Computed values

potassium uranium molybdenum oxide K₆U₂Mo₄O₂₁ (space group P-1, No. 2) / r²SCAN / volume 18.3 Å³/atom; vs expt.: volume 18.02 Å³/atom (diffraction)
LaZrZn₂ intermetallic (space group P4/mmm, No. 123) / r²SCAN / states at the Fermi level 0.71 per eV per atom
CrNi3As4 (space group P2/m) / r²SCAN / net magnetic moment 0.00 μB/atom
TiVFe intermetallic (space group Cmcm, No. 63) / r²SCAN / formation energy -0.08 eV/atom
LiEu₃S₄O₁₆ (space group Pm, No. 6) / r²SCAN / magnetisation 0.26 T / spin polarisation at Fermi level 32 %
CsRb2Cu3As2 (space group R-3m) / HSE06 / calculated least direct gap 2.00 eV / calculated band gap with spin-orbit coupling 1.99 eV
Bi₇O₂₀P₄ (space group P-1, No. 2) / r²SCAN / elastic constant (C45) 3.0 GPa / elastic constant (C46) 3.2 GPa / elastic constant (C56) 2.2 GPa
CuAl intermetallic (space group Cm, No. 8) / r²SCAN / shear modulus 59.8 GPa / Young's modulus 156 GPa / Poisson ratio 0.30 / density 5.73 g/cm³ / hydrostatic bulk modulus 129 GPa / universal anisotropy index 0.29; vs expt.: CuAl (body-centred orthorhombic): Young's modulus 138 GPa; CuAl (body-centered orthorhombic): density 5.13 g/cm³
cobalt neptunium chloride Co₂NpCl₈ (space group C2/c, No. 15) / r²SCAN+U+rVV10 / mean Bader basin volume (Co) 10.7 Å³ / mean Bader basin volume (Np) 17.9 Å³ / mean Bader basin volume (Cl) 26.7 Å³
rubidium lutetium manganese selenide RbLuMnSe₃ (space group Cmcm, No. 63) / r²SCAN+rVV10 / energy above hull 0.0 meV/atom / cohesive energy 4.46 eV/atom / density 5.53 g/cm³
Cs2Po2Se3 (space group C2/m) / r²SCAN+rVV10 / calculated band gap with spin-orbit coupling 0.07 eV
Ca₂Ni₁₅Al₂ intermetallic (space group R-3m, No. 166) / r²SCAN / electrons per atom (filled shells, Ni 3d) 8.9 / band centre from the Fermi level (filled shells, Ni 3d) -2.01 eV / electrons per atom (filled shells, Al 3p) 2.5 / band centre from the Fermi level (filled shells, Al 3p) -4.50 eV
ordered YIr₂Ga₁.₅Al₀.₅ (space group P-4m2, No. 115) / r²SCAN / unscreened plasma energy of free electrons 4.24 eV / least unscreened plasma energy over polarisations 3.64 eV / lowest plasmon 17.78 eV / sunlight absorbed by an opaque piece 42 % / daylight through a 10 nm film 21 % / width of hyperbolic range 0.00 eV
KCmS₂ (space group R-3m, No. 166) / r²SCAN+rVV10 / quadrupole coupling size (S) 0.043 MHz / highest NQR line (S) 0.024 MHz
Rb4TlBr5 (space group I4/m) / r²SCAN+rVV10 / bulk modulus 17 GPa
MnIrPtGa (space group I-4m2), 193Ir Mössbauer spectrum / r²SCAN / isomer shift against Ir metal (Ir) -0.57 mm/s